Computed values

Within r2SCAN, LiCa3SbO6 (R-3c) is found to have a calculated lowest direct bandgap of 4.79 eV and a calculated energy gap including spin-orbit interaction of 4.47 eV.
Within r2SCAN+rVV10, monoclinic CdCu3Cl8 (#12) is found to have a calculated lowest direct bandgap of 0.90 eV.
As measured, Nb4Ba5O15 (P-3m1) has a smallest direct gap of 3.9 eV (powder, diffuse reflectance) and a band gap of 3.59 eV (powder, UV-vis diffuse reflectance). Within HSE06, trigonal Nb4Ba5O15 (#164) is found to have a calculated lowest direct bandgap of 4.18 eV and a calculated energy gap including spin-orbit interaction of 4.14 eV.
Within GW (G₀W₀@r2SCAN), cubic LuLiCs2Cl6 (#225) is found to have a calculated lowest direct bandgap of 8.53 eV, a QP weight at the VBM of 0.80, a Z factor at the conduction band edge of 0.84, a calculated energy gap including spin-orbit interaction of 8.45 eV and a calculated lowest direct energy gap with spin–orbit effects of 8.45 eV.
monoclinic TiTl2Br2Cl4 (#12) was studied in HSE06, where its calculated lowest direct bandgap equals 2.84 eV, its calculated energy gap including spin-orbit interaction equals 2.57 eV and its calculated lowest direct energy gap with spin–orbit effects equals 2.81 eV.
monoclinic Sn2GaK5 (#11) was studied in HSE06, where its calculated lowest direct bandgap equals 0.68 eV, its calculated energy gap including spin-orbit interaction equals 0.41 eV and its calculated lowest direct energy gap with spin–orbit effects equals 0.60 eV.
monoclinic C14H19N2O2 (#9) was studied in HSE06, where its calculated lowest direct bandgap equals 3.91 eV.
Within HSE06, RbKSn2Bi2 (P3m1) is found to have a calculated lowest direct bandgap of 0.26 eV, a calculated energy gap including spin-orbit interaction of 0.13 eV and a calculated lowest direct energy gap with spin–orbit effects of 0.21 eV.